Q: What does LAK give for a two-dimensional crystal of MoSeTe (-1.5% uniaxial strain along a shortest lattice vector) (remark: doubtful)?
A: The ionization potential (IP) is 4.7 eV.

Task: estimate the PBEsol result for ZrNi2Sb in P6_3/mmc.
Answer: volume per atom 16 A^3/atom

Task: estimate the rev-vdW-DF2 result for WTiSe2Te2 in P-6m2 (+1.5% biaxial strain in the (0001) plane, other dimensions held).
Answer: energy relative to the unstrained structure 4.955 meV atom⁻¹ and ⟨σ∥⟩ (tension positive) 2.273 GPa

Task: estimate the PBEsol result for HfW2MoN4 in P-3m1.
Answer: theoretical E_gap 0.0 eV

Task: estimate the MS2 result for MgSn5O6 in P4mm (+0.8% biaxial strain in the (001) plane).
Answer: reciprocal of the direction-averaged inverse hole effective mass 1.369 mₑ

Task: estimate the r²SCAN result for LaAlO3 in P63/mmc.
Answer: energy difference ΔE with respect to the I4/mcm phase 297.2 meV atom⁻¹

Q: What does revPBE give for NbTiSi2 in Pmmm?
A: The theoretical E_gap is 0.0 eV.

Q: What does HSE06 give for scandium niobate (ScNbO4) in Cmmm (+4.5% shear strain between [001] and [100])?
A: The theoretical E_gap is 3.5 eV.
Experimentally, unstrained ScNbO4 (monoclinic wolframite-type, P2/c) has a band gap of 4.8 eV (powder, UV-vis diffuse reflectance).

Q: What does LDA give for SnSbCl in P3m1 (remark: doubtful)?
A: The density of states N(E) averaged over approximately EF ± 0.2 eV is 0.283 states/eV per atom.

Task: estimate the revPBE result for Li2TaNbO6 in R3 (remark: doubtful: it includes the strain energy of another functional's geometry).
Answer: formation energy -2.5 eV per atom

Task: estimate the PBE0@PBE result for sodium metaborate dihydrate (NaH4BO4) in P2_1/c.
Answer: theoretical minimum direct band gap 7.779 eV

Q: What does SevenNet-l3i5 (machine-learned potential) give for Rb6ClBr5 in C2/m?
A: The volume per atom is 36 A^3/atom.

Task: estimate the r²SCAN result for PdZnPb2O6 in R3 (remark: doubtful: it includes the strain energy of another functional's geometry).
Answer: formation energy -1.0 eV per atom

Q: What does PET-MAD-S 1.6 (machine-learned potential) give for Mg5Cd3S8 in P-42m (remark: without LO-TO splitting)?
A: The ω_max(Γ) is 394 cm-1.

Q: What does PBE give for CuFeP in P-62m (at 4 GPa)?
A: The net magnetization is 0.6 Bohr magnetons per atom.

Q: What does PBEsol give for SiGe in P-3m1 (-2.4% biaxial strain in the (0001) plane)?
A: The a-axis length is 3.822 angstrom, the c-axis length is 13.03 angstrom, the density is 4.058 g/cm^3, the avg. NN distance rNN is 2.364 angstrom, the shortest Ge–neighbor distance in the first coordination shell is 2.365 angstrom and the longest Ge bond length in the first coordination shell is 2.453 angstrom.

Task: estimate the PBE+D3(BJ) result for tellurium diiodide (TeI2) in P4_2/mnm (at 0.5 GPa).
Answer: volume per atom 45 A^3/atom

Q: What does PBE give for WMoCo6 in P-6m2?
A: The formation energy is -0.1 eV per atom.

Task: estimate the PBE result for fluorite-type strontium fluoride.
Answer: average electron effective mass 0.52 mₑ

Q: What does PBEsol give for trigonal LN (started as Cc) (remark: without LO-TO splitting)?
A: The ω_max(Γ) is 877 cm-1.
As measured, LiNbO3 (R-3) has a highest zone-centre phonon of 738 cm⁻¹ (powder, Raman scattering).

Task: estimate the PBEsol result for Ti3MoCN3 in Amm2 (-3% biaxial strain in the (001) plane).
Answer: theoretical E_gap 0.0 eV

Task: estimate the PBEsol result for Ta2TiVC4 in P2/m (+2% biaxial strain in the (010) plane).
Answer: longest Ta bond length in the first coordination shell 2.237 angstrom and out-of-plane strain normal to (010) -1.016 %

Q: What does MACE-MPA-0 (machine-learned potential) give for Pb2AsNbO6 in Pmm2?
A: The formation energy is -1.8 eV per atom.

Q: What does PBE+U give for RbK2Cr8O17 in Cm?
A: The net magnetization is 0.6 Bohr magnetons per atom.